Calculated properties

| Compound | Symmetry | System | Functional | Remark | Computed band gap [eV] | measured |
|---|---|---|---|---|---|---|
| Zr₂Al | I4/mmm | using the Ti₂Al cell parameters | HSE | - | 0.0 | unstrained Zr2Al (phase not stated): band gap 0 eV (metallic, no gap) |
| SbOF | P2₁ | - | DD-RSH-CAM | - | 5.2 | - |
| RbPtO6I | P312 | - | HSE | - | 3.8 | - |
| RbIO3 | Pmn21 | - | DFT-LDA | - | 2.6 | RbIO3 (R3m): optical gap 4.0 eV (at an unstated temperature) |
| WPt₂Ni | Pmmm | - | HSE | - | 0.0 | - |
| ordered Ga₀.₆₂₅Sc₀.₃₇₅N | P3m1 | - | HSE | - | 3.4 | - |
| Ca₂Ag | I4/mcm | - | rev-vdW-DF2 | - | 0.0 | - |
| ordered Sn₀.₂₅Si₀.₇₅ | Cm | - | r2SCAN-L | - | 0.5 | - |
| KHSe | I4mm | - | GLLB-SC | - | 5.1 | - |
| HfO₂ | C2/m | - | AM05 | - | 4.8 | HfO2 (phase not stated): band gap 6.0 eV (gate dielectric) |
| BaCo₂Ge₂ | I4/mmm | using the CaCo₂Ge₂ cell parameters | HSE | - | 0.0 | - |
| Si₃Ge₂Sn | I4̄m2 | uniaxially strained by +2.4% along [001], zero transverse strain | LDA (VWN) | - | 0.2 | - |
| RbNaMg2Sb2 | P4mm | on the lattice of RbNaMg2As2 | r²SCAN | - | 1.3 | - |
| ordered Sr₀.₅Ca₀.₅S | P4/mmm | (001) in-plane biaxial strain of +1.5% | EV93 | - | 3.0 | - |
| TiAg₃Te₄ | P4̄3m | - | HSE | - | 0.0 | - |
| SrMg₂As₂ | I4/mmm | - | PBEsol+D3(BJ) | doubtful: the gap is so narrow that the bands may be crossed or inverted | 0.1 | - |
| Ag₂GeTe₃ | Cm | - | HSE | - | 0.0 | Ag2GeTe3 (phase not stated): band gap 0.25 eV (thermal gap, transport) |
| IrPdCuGa | F4̄3m | - | rev-vdW-DF2 | - | 0.0 | - |
| perovskite GdScO₃ | - | -2% [001] uniaxial strain | HSE | - | 6.2 | - |
| LiCuSe | P-6m2 | - | HSE | - | 1.0 | - |
| ordered BeSn₀.₅Ge₀.₅P₂ | I4̄ | -1.5% (001) biaxial strain, out-of-plane dimension fixed | DD-RSH-CAM | - | 1.6 | - |
| Fr₂RbBiH₂F₄ | I4/mmm | - | HSE | - | 3.1 | - |
| TaZn₃ | P6̄m2 | using the TaAu₃ cell parameters | optB88-vdW | - | 0.0 | - |
| PbZrO₃ | Imma | - | HISS | - | 3.6 | - |
| cubic Cu₃N | - | - | HSEsol | - | 0.8 | band gap 1.75 eV |
| Y₂NbVO₈ | I4̄ | - | PBEsol+U | - | 3.1 | - |
| ordered MnAl₁.₅In₀.₅ | Fmmm | - | HSE | - | 0.0 | - |
| Cs₆OS₂ | P3̄m1 | - | HSE | - | 3.0 | - |
| Hg2Zn | P-3m1 | - | HSE | - | 0.0 | - |
| Sc₂MoAl₃ | R3̄m | - | HSEsol+SOC | - | 0.0 | - |
| Sr₃NF₃ | P2₁/m | - | HSE | - | 2.6 | - |
| ScPdCu2Ni2 | Imm2 | - | r²SCAN | - | 0.0 | - |